formula  space group  system  expt.  method  remark  result
hexagonal Mo4SnGeC2  P-6m2, No. 187  -  -  PBEsol  -  density of states within about 0.2 eV of the Fermi energy 0.581 states/eV per atom
ScZrRuPt  F-43m  +2% biaxial strain in the (001) plane  -  SOGGA  -  density of states within about 0.2 eV of the Fermi energy 0.628 states/eV per atom; Fermi velocity averaged over the Fermi surface 4.869 10⁵ m/s; average in-plane stress (tensile positive) 1.550 GPa
2H-tantalum(IV) sulfide  -  +1.5% uniaxial strain along [11-20]  -  rVV10  -  density of states within about 0.2 eV of the Fermi energy 0.838 states/eV per atom; strain energy 2.155 meV per atom; axial stress under uniaxial loading (tensile positive) 2.318 GPa
orthorhombic manganese distannide  Pnnm, No. 58  -  MnSn2 (I4/mcm): ordered moment 2.33 μB (for Mn, neutron diffraction)  PBEsol  not the ground state  density of states within about 0.2 eV of the Fermi energy 0.679 states/eV per atom; near-E_F spin polarization -33.66 %; largest local magnetic moment (spin contribution) 2.921 μ_B
monoclinic W2MoC3 (tungsten molybdenum carbide)  Cm, No. 8  -  -  optB86b-vdW  -  density of states within about 0.2 eV of the Fermi energy 0.176 states/eV per atom
trigonal V2TiSiC4  P3m1, No. 156  +1.5% uniaxial strain along [0001]  -  HSE06  -  density of states within about 0.2 eV of the Fermi energy 0.290 states/eV per atom; strain energy 2.168 meV per atom; axial stress under uniaxial loading (tensile positive) 4.097 GPa
orthorhombic BaSrCuAs2 (barium strontium copper arsenide)  Cmc2_1, No. 36  -  -  LDA  -  density of states within about 0.2 eV of the Fermi energy 0.601 states/eV per atom
orthorhombic ZnAsTe  Pmn2_1, No. 31  on the lattice of CoAsTe  -  r2SCAN+rVV10  -  density of states within about 0.2 eV of the Fermi energy 0.368 states/eV per atom
tetragonal intermetallic BaMgAg  I4/mmm, No. 139  -  -  PBEsol+SOC  -  density of states within about 0.2 eV of the Fermi energy 0.771 states/eV per atom
trigonal La3Sb2Te  P-3m1, No. 164  on the lattice of Y3Sb2Te  -  r2SCAN  -  density of states within about 0.2 eV of the Fermi energy 0.310 states/eV per atom; isotropically averaged Drude plasma energy 3.853 eV; intraband plasma energy for polarisation parallel to the basal plane 3.856 eV; c-axis unscreened plasma energy 3.847 eV; ρ_0λ averaged over transport directions 24.70 10⁻¹⁶ Ω m²; in-plane ρλ product 24.70 10⁻¹⁶ Ω m²
tetragonal YCo2Ge2 (yttrium cobalt germanide)  I4/mmm, No. 139  +1.5% biaxial strain in the (001) plane  -  LDA  -  density of states within about 0.2 eV of the Fermi energy 0.795 states/eV per atom; strain energy 4.256 meV per atom; average in-plane stress (tensile positive) 2.941 GPa
hexagonal Ta4ZnC2S  P-6m2, No. 187  -  -  PBEsol  -  density of states within about 0.2 eV of the Fermi energy 0.440 states/eV per atom; G_H 117.9 GPa; Young's modulus (Voigt–Reuss–Hill average) 296.8 GPa; elastic modulus C11 369.1 GPa; elastic modulus C12 97.46 GPa; elastic modulus C13 156.0 GPa
L10 CoPt  -  -1% uniaxial strain along [001]  CoPt (P4/mmm): ordered moment 1.7 μB (for Co, on a powder)  HSE06  -  density of states within about 0.2 eV of the Fermi energy 0.383 states/eV per atom; near-E_F spin polarization -44.19 %; largest local magnetic moment (spin contribution) 2.360 μ_B
cubic LiMgPtAs (lithium magnesium platinum arsenide)  F-43m, No. 216  on the lattice of LiMgPtSb  -  rev-vdW-DF2  -  density of states within about 0.2 eV of the Fermi energy 0.195 states/eV per atom; Fermi velocity averaged over the Fermi surface 5.929 10⁵ m/s
L10 manganese aluminum  -  -  MnAl (τ, P4/mmm): ordered moment 1.94 μB (for Mn)  BEEF-vdW  -  density of states within about 0.2 eV of the Fermi energy 0.548 states/eV per atom; Fermi velocity averaged over the Fermi surface 4.618 10⁵ m/s; near-E_F spin polarization -39.55 %; largest local magnetic moment (spin contribution) 2.400 μ_B
orthorhombic Mg2GaSi (magnesium gallium silicide)  Amm2, No. 38  -1.5% uniaxial strain along [100]  -  TM  doubtful: the cell isn't fully relaxed  density of states within about 0.2 eV of the Fermi energy 0.215 states/eV per atom; Fermi velocity averaged over the Fermi surface 8.391 10⁵ m/s; strain energy 1.364 meV per atom; axial stress under uniaxial loading (tensile positive) -1.825 GPa